Computed values

| Compound | Method | Equilibrium volume V0 from auxiliary-field QMC [Å³ per atom] | Auxiliary-field quantum Monte Carlo correction to the volume [%] | AFQMC bulk modulus [GPa] | measured |
|---|---|---|---|---|---|
| defect chalcopyrite ZnGa2Te4 | AFQMC on the volume (with the RPA's size correction) | 30.14 | 0.2 | 38 | ZnGa2Te4 (alloy, I-42m): bulk modulus = 39.8 GPa (295 K, diamond-anvil X-ray diffraction to 12.1 GPa) |